Computed values

potassium tetrabromoplatinate(II) (P4/mmm, #123), +1% biaxial strain in the (001) plane; HSE06@PBE; theoretical energy gap: 2.75 eV
cristobalite-type BPO4 (I-4), +1.5% biaxial strain in the (001) plane, other dimensions held; DFT (LDA); me*: 0.67 m_0
w-boron nitride (P6₃mc, #186); DFT (PBE); theoretical min. direct gap: 8.249 eV; vs experimental value: BN (hexagonal (layered), P63/mmc): smallest direct gap = 6.42 eV (film, 300 K, photocurrent excitation spectroscopy)
A15 Ta3Si (Pm-3n); DFT (PBEsol); lowest optical-branch frequency at the BZ center (negative for an imaginary mode): -26.94 cm^-1
LiGa (Fd3̄m, #227), -2% biaxial strain in the (001) plane; vdW-DF2; cell volume per atom: 17.1 Å3/atom; vs experimental value: unstrained LiGa (Fd-3m): volume = 14.67 Å³/atom (diffraction)
InI (Cmcm); DFT (PBEsol); cell volume per atom: 34.5 Å3/atom; vs experimental value: volume = 37.35 Å³/atom (diffraction)
Ti₂MoAl₅ (P4/mmm, #123); DFT (PBE) (remark: doubtful: it includes the strain energy of another functional's geometry); E_form: -0.33 eV/atom
copper, -1.6% biaxial strain in the (001) plane; DFT (PBEsol); near-Fermi-level density of states (DOS, window half-width ≈ 0.2 eV): 0.297 states/eV per atom; average Fermi velocity: 10.89 10⁵ m/s; direction-averaged Drude plasma frequency: 9.134 eV; in-plane Drude plasma frequency: 9.122 eV; c-axis unscreened plasma energy: 9.160 eV; mean ρ0 × λ over crystal directions: 6.452 10⁻¹⁶ Ω m²; vs experimental value: unstrained Cu (Fm-3m): plasma energy = 8.9 eV, plasma energy = 9.04 eV (unscreened Drude value), plasma energy = 8.7 eV (Drude fit with constant interband permittivity)